DFT results

Calculations on tetragonal FeGe2Sc2Zn4 (space group I4/mmm) (AFM stacking of FM (110) layers) with r2SCAN meta-GGA (remark: doubtful) yield an E − E_FM (reference started ferromagnetic) of 147.1 meV per Fe atom.

Calculations on monoclinic AlBN2 (space group P2_1/m) with r²SCAN+D3(BJ) yield a lattice constant a of 4.271 Å, a b-axis length of 2.455 Å, a length of lattice vector c of 8.507 Å, a mass per unit volume of 2.473 g/cm^3, an average nearest-neighbor distance of 1.578 Å and a lattice angle β of the conventional cell of 97.81 deg.

Calculations on tetragonal C4Fe8Ga (space group I4/m) (cell parameters taken from Fe8GaN4) with HSE06 hybrid DFT yield a maximum spin magnetic moment on a single atom of 2.266 μ_B.

Calculations on rhombohedral Se (space group R-3) (at 4.5 GPa) with r²SCAN+D3(BJ) yield a directionally averaged hole effective mass (harmonic mean) of 0.305 m₀. Experimentally, Se (trigonal, P3121) at ambient pressure has a hole mass of 1.4 m_e (density-of-states).

With HISS, we obtain for monoclinic GeNiSiZr2 (space group C2/m) (ε_biax = -1.2% in the (001) plane) a theoretical band gap of 0.00 eV.

Calculations on triclinic C18H4I4N4S4 (space group P-1) with r²SCAN+D3(BJ) yield a mass per unit volume of 2.783 g/cm^3, an average nearest-neighbor distance of 1.414 Å, a lattice constant a of 6.746 Å, a b-axis length of 8.256 Å, a length of lattice vector c of 10.42 Å and an average I-site bond length (first coordination sphere) of 2.093 Å.

With mBEEF, we obtain for rhombohedral F6IrY (space group R-3) a theoretical direct band gap of 2.846 eV.

Calculations on R-niobia with HSE06+D3(BJ) yield a theoretical band gap of 3.79 eV. As measured, Nb2O5 (phase not stated) has a band gap of 3.4 eV (approximate).

With DFT (PBEsol), we obtain for tetragonal GdO4Sb (space group I4_1/a) a ΔH_f of -2.37 eV/atom.

Calculations on rock-salt nickel monoxide (ε_biax = +0.8% in the (001) plane) with r2SCAN meta-GGA (remark: not the ground state) yield a maximum spin magnetic moment on a single atom of 1.695 μ_B, a strain-induced change in total energy of 1.407 meV atom⁻¹ and an average of the two in-plane principal stresses (tension taken as positive) of 3.248 GPa. As measured, unstrained NiO (Fm-3m) has an ordered moment of 2 μB (for Ni, bulk).

With HSE06+D3, we obtain for orthorhombic C3H3BrO2 (space group Cmc2_1) a volume of 12.3 Å³ per atom. Measurements on it find a volume of 12.01 Å³/atom (100 K, diffraction).

With DD-RSH-CAM, we obtain for ilmenite-type magnesium metasilicate a theoretical band gap of 10.27 eV. Measurements on MgSiO3 (enstatite, Pbca) find a band gap of 8.8 eV (300 K, normal-incidence specular reflectance).